Simulation summary

At the PW91 level, RuBiFe2O6 (space group R3) (remark: doubtful) shows a density of states within about 0.2 eV of the Fermi level of 0.521 states/eV per atom, a spin polarisation near the Fermi level of -86.73 % and a largest spin moment on one atom of 3.507 μB.
At the PBEsol level, In2B2P3As (space group Pmm2) (+1.5% biaxial strain in the (100) plane, other dimensions held) shows a density of states within about 0.2 eV of the Fermi level of 0.121 states/eV per atom, an energy relative to the unstrained cell of 5.562 meV/atom and a mean in-plane stress, positive in tension of 3.211 GPa.
According to WC, zincblende TaC (+4.5% shear strain between [001] and [110]) has a density of states within about 0.2 eV of the Fermi level of 0.367 states/eV per atom and a mean Fermi velocity of 6.829 10⁵ m/s.
At the LDA level, a nanosheet of FeCoO4 shows a density of states within about 0.2 eV of the Fermi level of 0.660 states/eV per atom and a largest spin moment on one atom of 1.732 μB.
At the PBE level, Mo2O3S3 (space group C2/m) (at 7.5 GPa) shows a density of states within about 0.2 eV of the Fermi level of 0.315 states/eV per atom.
At the r2SCAN level, Li6CSe (space group P-6m2) (on the lattice of Li6CS) shows a density of states within about 0.2 eV of the Fermi level of 0.092 states/eV per atom.
At the LDA (VWN) level, Sr2ZrRuO6 (space group C2/m) shows a density of states within about 0.2 eV of the Fermi level of 0.303 states/eV per atom, a spin polarisation near the Fermi level of -81.11 % and a largest spin moment on one atom of 1.231 μB.
According to PBE, Cu2In (space group Amm2) (on the lattice of Ag2In) has a density of states within about 0.2 eV of the Fermi level of 0.380 states/eV per atom.
At the PBEsol level, Zr5C2N3 (space group R-3m) (remark: doubtful) shows a density of states within about 0.2 eV of the Fermi level of 0.250 states/eV per atom.
At the r2SCAN+rVV10 level, ZnGeN2 (space group P-6m2) (at 1 GPa) shows a density of states within about 0.2 eV of the Fermi level of 0.356 states/eV per atom.
At the LDA level, ordered IrGe0.25Si0.75 (space group Pm) shows a density of states within about 0.2 eV of the Fermi level of 0.452 states/eV per atom.
At the revPBE level, a nanosheet of Ga2SeTe2 (on the lattice of Sc2SeTe2) shows a density of states within about 0.2 eV of the Fermi level of 0.487 states/eV per atom.
According to RPBE, CoRu (space group Pm-3m) has a density of states within about 0.2 eV of the Fermi level of 1.963 states/eV per atom, a mean Fermi velocity of 2.986 10⁵ m/s, a spin polarisation near the Fermi level of -33.30 % and a largest spin moment on one atom of 1.631 μB.
At the PBE level, MnCoNi2 (space group Pmmm) shows a density of states within about 0.2 eV of the Fermi level of 0.918 states/eV per atom, a mean Fermi velocity of 2.674 10⁵ m/s, a spin polarisation near the Fermi level of -24.52 % and a largest spin moment on one atom of 3.190 μB.
When unstrained SrRuO3 (Pnma) is measured, the ordered moment is 1.4 μB (for Ru, neutron powder diffraction). At the PBEsol level, SrRuO3 (space group Imma) (+4.5% shear strain between [010] and [100]) shows a density of states within about 0.2 eV of the Fermi level of 0.487 states/eV per atom, a spin polarisation near the Fermi level of -20.76 %, a largest spin moment on one atom of 0.973 μB, an energy relative to the unstrained cell of 1.466 meV/atom and a shear stress of 1.523 GPa.
At the vdW-DF2 level, TiTaSeTe3 (space group P3m1) shows a density of states within about 0.2 eV of the Fermi level of 0.778 states/eV per atom.
At the rSCAN level, ZrTiN2 (space group P4/mmm) shows a density of states within about 0.2 eV of the Fermi level of 0.426 states/eV per atom and a mean Fermi velocity of 7.147 10⁵ m/s.
According to LDA, Ca2SnSb (space group Amm2) (+0.8% biaxial strain in the (010) plane) has a density of states within about 0.2 eV of the Fermi level of 0.567 states/eV per atom, a mean Fermi velocity of 4.861 10⁵ m/s and a mean in-plane stress, positive in tension of 0.668 GPa.
According to r2SCAN, Hg3SnS2Te2 (space group P4/mmm) (on the lattice of Pb3SnS2Te2) has a density of states within about 0.2 eV of the Fermi level of 0.396 states/eV per atom.
According to PBE, HfCoGa5 (space group P4/mmm) has a density of states within about 0.2 eV of the Fermi level of 0.374 states/eV per atom.
According to PBE, Li4Rh2MgPb (space group R3m) has a density of states within about 0.2 eV of the Fermi level of 0.361 states/eV per atom.
At the PBE level, NbReB (space group Fmmm) shows a density of states within about 0.2 eV of the Fermi level of 0.673 states/eV per atom.
At the LDA level, Ti4CN3 (space group C2/m) shows a density of states within about 0.2 eV of the Fermi level of 0.376 states/eV per atom.
According to PBEsol, NbTi3Si4 (space group Pm) has a density of states within about 0.2 eV of the Fermi level of 0.481 states/eV per atom.
At the r2SCAN level, TaMoIr3Co3 (space group Amm2) shows a density of states within about 0.2 eV of the Fermi level of 0.682 states/eV per atom.
At the PBE level, PdPtGeSi (space group Pm) (-2% biaxial strain in the (001) plane) shows a density of states within about 0.2 eV of the Fermi level of 0.258 states/eV per atom.
At the SCAN level, PtNi3Cu2Al4 (space group P3m1) (+1% biaxial strain in the (10-10) plane, other dimensions held) shows a density of states within about 0.2 eV of the Fermi level of 0.505 states/eV per atom.
At the LDA level, ordered NiSi0.25Ge0.75 (space group Pm) (+1% uniaxial strain along [100]) shows a density of states within about 0.2 eV of the Fermi level of 0.293 states/eV per atom.
According to r2SCAN, Cu3Au-type NiPt3 has a density of states within about 0.2 eV of the Fermi level of 1.347 states/eV per atom, a mean Fermi velocity of 3.418 10⁵ m/s, a spin polarisation near the Fermi level of -40.47 % and a largest spin moment on one atom of 1.042 μB.
According to PBE+D3(BJ), 1T-TaSe2 (space group P-3m1) has a density of states within about 0.2 eV of the Fermi level of 0.482 states/eV per atom and a mean Fermi velocity of 5.718 10⁵ m/s.
According to SCAN, NbRh (space group Pmma) (-1% uniaxial strain along [010]) has a density of states within about 0.2 eV of the Fermi level of 0.867 states/eV per atom and a mean Fermi velocity of 4.361 10⁵ m/s.
At the r2SCAN level, NbTi2Al6 (space group C222) (on the lattice of NbW2Al6) shows a density of states within about 0.2 eV of the Fermi level of 0.987 states/eV per atom.